{"compound": "orthorhombic CsGdHgSe3", "space_group": "Cmcm, no. 63", "method": "BLYP", "volume [Å³ per atom]": 36.1, "experiment": "volume 31.44 Å³/atom (153 K, diffraction)"}